First-principles data

| Compound | Symmetry | Case | Method | Result | experiment |
|---|---|---|---|---|---|
| tetragonal barium molybdate | - | at the r2SCAN+D4 geometry | DFT (r2SCAN) | electronic dielectric constant 3.40 | - |
| L12 LiAl3 | - | - | BEEF-vdW | elastic constant C33 139 GPa; elastic constant C44 41.5 GPa; elastic constant C66 41.5 GPa | - |
| magnesium aluminate spinel | - | - | DFT (LDA) | isotropic shear modulus 104 GPa; Young's modulus (isotropic average) 265 GPa; isotropic Poisson ratio ν 0.282; elastic constant C11 283 GPa; elastic constant C12 162 GPa; elastic constant C13 162 GPa | shear modulus = 106 GPa (294 K, impulse excitation of vibration), Young's modulus = 272 GPa (spinel, 293 K), Poisson's ratio = 0.26 (spinel, polycrystal, 293 K), C11 = 282.9 GPa (cubic, single crystal, 298 K), C12 = 155.4 GPa (spinel, single crystal, MHz ultrasonics) |
| LuCo3 | R-3m, no. 166 | - | MACE-MPA-0 (a learned potential that was trained on PBE), at its own relaxed structure and not DFT's | V/N 14.2 Å^3/atom | - |
| C15 NbCo2 | Fd-3m, no. 227 | - | rev-vdW-DF2 | magnetization M 0.00 Bohr magnetons per atom | - |
| RhPb | P6/mmm, no. 191 | - | vdW-DF3-opt2 | formation enthalpy -0.03 eV atom⁻¹ | formation enthalpy = -33 kJ/mol (high-temperature direct synthesis calorimetry) |
| tetradymite-type Sb2Te2Se | - | - | DFT (r2SCAN) | formation enthalpy -0.19 eV atom⁻¹ | - |
| ulexite (NaCaB5O6(OH)6·5H2O) | - | - | SCAN | a 6.580 angstrom; length of lattice vector b 8.693 angstrom; unit-cell parameter c 12.695 angstrom; α 105.31 degrees; beta 90.34 degrees; γ 108.74 degrees | - |
| Re4Si7 | Cm, no. 8 | - | RPBE | formation enthalpy -0.38 eV atom⁻¹ | - |
| Ru2TiSi | Fm-3m | - | PET-OMATPES (a learned potential that was trained on r2SCAN), at its own relaxed structure and not DFT's | V/N 13.3 Å^3/atom | - |
| NbAu2 | P6/mmm, no. 191 | - | optB88-vdW | a 4.691 angstrom; unit-cell parameter c 2.763 angstrom | a = 4.61, c = 2.72 Å (diffraction) |
| crednerite (CuMnO2) | - | - | PBE0 | elastic constant C33 387 GPa; elastic constant C44 28.0 GPa; elastic constant C66 48.7 GPa | - |
| melilite-type Sr2CdGe2OS6 | - | - | vdW-DF2 | a 9.908 angstrom; unit-cell parameter c 6.391 angstrom | a = 9.608 Å (single crystal, 296 K, single-crystal X-ray diffraction) |
| TlAgSe2 | P-31m, no. 162 | - | DFT-PBE | theoretical band-gap energy 0.00 eV | TlAgSe2 (phase not stated): band gap = 0.7 eV |
| Ca2AlNbO6 | P21/c | - | hybrid DFT (HSE06) | electronic dielectric constant 3.99 | - |
| Pb4V2O4(Se2O5)(SeO3)4 | Fdd2, no. 43 | - | HSEsol | theoretical band-gap energy 3.67 eV | - |